KBr (Pm-3m) was studied in LDA (remark: without LO-TO splitting), where its highest zone-center phonon equals 107 cm⁻¹. As measured, KBr (Fm-3m) has a highest zone-centre phonon of 115 cm⁻¹ (film, far-infrared transmission).